Simulation summary

With rev-vdW-DF2, we obtain for Ga₂MnGeTe₅ (space group P3m1, trigonal) an electronic density of states near the Fermi level (within about 0.2 eV) of 0.477 states/eV per atom, a spin polarization around the Fermi energy of -5.41 % and a largest local spin magnetic moment μ_spin of 3.499 μ_B.

Calculations on WTiN₂ (space group P3̄m1, trigonal) (on the lattice of WMoN2) with LDA yield an electronic density of states near the Fermi level (within about 0.2 eV) of 0.215 states/eV per atom and an average band velocity magnitude at E_F of 4.059 10⁵ m/s.

With PBE+D3(BJ), we obtain for As₄P₃Cl₃ (space group Pc, monoclinic) (+1.5% biaxial strain in the (001) plane) a volume per atom of 24 Å3/atom.

With r2SCAN, we obtain for PtPdFe₂ (space group P4mm, tetragonal) a net magnetization of 1.7 Bohr magnetons per atom.

Calculations on 2H-Ge (+2.4% uniaxial strain along [11-20]) with Tersoff (force field) yield a frequency of the lowest Γ-point optical mode (negative values denote imaginary frequencies) of 107.9 cm⁻¹.

With r2SCAN, we obtain for Ir₂NiSi₆ (space group I4/mmm, tetragonal) a volume per atom of 15 Å3/atom.

Calculations on ordered Mo₀.₅W₀.₅S₂ (space group P6̄m2, hexagonal) (-1% biaxial strain in the (0001) plane) with GW (G0W0 from LDA) yield a computed energy band gap of 1.2 eV. Experimentally, unstrained Mo0.5W0.5S2 (alloy, P63/mmc) has a band gap of 1.4 eV (photoluminescence at ambient conditions).

Calculations on NbRu₂Ag (space group Fm3̄m, cubic) with PBE yield a volume per atom of 16 Å3/atom.

Calculations on Sn₇CuO₈ (space group Cm, monoclinic) with LDA+U yield a largest local spin magnetic moment μ_spin of 0.408 μ_B.

With PBE+D3(BJ), we obtain for GeBi₂I₂ (space group R3̄m, rhombohedral) (+1.2% biaxial strain in the (0001) plane) a strain energy of 1.858 meV/atom and an average in-plane stress (σ_xx + σ_yy)/2 (tensile > 0) of 0.781 GPa.

Calculations on ordered Ga₀.₆₂₅Al₀.₃₇₅Se (space group P3m1, trigonal) with PET-OMAD-S+D3(BJ) (machine-learned potential) yield a C44 of 13.07 GPa.

With LDA, we obtain for TiW3 (space group P2/m) an electronic density of states near the Fermi level (within about 0.2 eV) of 0.845 states/eV per atom.

With PBE0@PBE, we obtain for willemite-II Si₃N₄ (-1.2% biaxial strain in the (111) plane) a computed energy band gap of 6.2 eV. Experimentally, unstrained Si3N4 (c (cubic), Fd-3m) has a band gap of 4.8 eV.

Calculations on zinc-blende Sn₀.₅Ge₀.₅ with PBEsol yield an E_f of 0.0 eV per atom.

With PET-OMat-S (machine-learned potential), we obtain for CoTi (space group Pm3̄m, cubic) (on the lattice of CoFe) (remark: without LO-TO splitting) a maximum zone-center phonon frequency (no LO-TO splitting) of 291 cm⁻¹.

With PBE, we obtain for K4AgInH8 (space group Cmmm) an E_f of 0.1 eV per atom.

Calculations on CsLiZnF₄ (space group P4/mmm, tetragonal) (at 4 GPa) with PBE yield a computed energy band gap of 4.0 eV.

Calculations on Sr2RuSnO6 (space group P4/mmm) with r2SCAN+rVV10 yield an electronic density of states near the Fermi level (within about 0.2 eV) of 0.189 states/eV per atom, a spin polarization around the Fermi energy of -91.74 % and a largest local spin magnetic moment μ_spin of 1.460 μ_B.

With PBEsol, we obtain for AlInGa₄As₆ (space group Cm, monoclinic) a shortest center-to-vertex distance in the Al coordination polyhedron of 2.449 Å and a maximum distance from Al to its first-shell neighbors of 2.482 Å.

With r2SCAN, we obtain for wurtzite AlN (space group P63mc) (+0.75% biaxial strain in the (0001) plane) a frequency of the lowest Γ-point optical mode (negative values denote imaginary frequencies) of 252.2 cm⁻¹, a mean electronic dielectric constant ε_∞ of 4.217, a static refractive index n(0) averaged over directions of 2.054 and a birefringence (n_e − n_o) of 0.043. When unstrained AlN (P63mc) is measured, the electronic permittivity is 4.6 and the refractive index is 2.15 (infrared).

Calculations on AlBiSc₂O₆ (space group R32, rhombohedral) with PBE yield a volume per atom of 13 Å3/atom.

Calculations on Na₃PS₂Se₂ (space group Fmm2, orthorhombic) with PET-OMAD-S (machine-learned potential) (remark: without LO-TO splitting) yield a maximum zone-center phonon frequency (no LO-TO splitting) of 526 cm⁻¹.

Calculations on CaHfNi4Si4 (space group C2/m) (+1% uniaxial strain along [100]) with PBEsol yield a volume per atom of 14 Å3/atom.

With MS2, we obtain for TlAlSiO₄ (space group P6₃, hexagonal) (remark: doubtful: it includes the strain energy of another functional's geometry) an E_f of -2.6 eV per atom.